Rb(HF)(H2PO4) (Pna21): theory against experiment

### Volume
| source | value | notes |
|---|---|---|
| r2SCAN | 12.49 Å³/atom | calculated |
| expt. | 12.49 Å³/atom | diffraction |